Computed values

Calculations on the (1 0 1) face of tetragonal KTlSe2 (#140) (13.2 Å film) with GGA-PBEsol yield a VBM depth below vacuum of 4.90 eV.

Calculations on the (0 0 1) face of orthorhombic Al2VO5 (#63) (14.3 Å film) with GGA-PBEsol yield a net magnetic moment μ of 0.12 μ_B/atom.

Calculations on tetragonal gallium arsenide (GaAs) (#136) with r²SCAN yield a cell volume per atom of 24.0 A^3/atom. Measurements on GaAs (F-43m) find a volume of 22.59 Å³/atom (diffraction).

Calculations on Y(Ca) in tetragonal Ca2B2SiO7 (#113) (1 in 8) with HSE yield a lattice parameter a of 7.105 Å, a cell parameter along the c axis of 4.853 Å, a ⟨d⟩ from the doped site to its 8 NNs of 2.468 Å and an atomic volume change ΔΩ/Ω0 of 0.986 %.

With r2SCAN+D3(BJ), we obtain for As(Te) (next to 2 Mo and 1 W) in triclinic ordered W0.25Mo0.75Se1.25Te0.75 (#1) (1 in 6) a ΔE_sub of 0.62 eV.

Calculations on the (100) surface of InGaSSe (Pmn21) (11.7 Å film) with PBEsol+D3 yield a theoretical smallest valence-to-conduction band gap at the same k-point of 1.289 eV.

Calculations on the (11-20) face of rhombohedral Ga5N2P2Sb (#160) (3.6 Å film) with r²SCAN yield an E_surf of 0.22 J/m2.

With MS-B86bl, we obtain for a (001) film of ZrTiSn (about 8 Å thick (on the ordered crystal's own axes), with Ga for the outermost Sn) an E_vac − EF of 3.19 eV.